How well do first-principles methods describe C4H14N2O10Te2V2 (P-1)?

### Volume
| source | value | notes |
|---|---|---|
| lab | 10.01 Å³/atom | 100 K, diffraction |
| r²SCAN+U+rVV10 | 9.66 Å³/atom | calculated |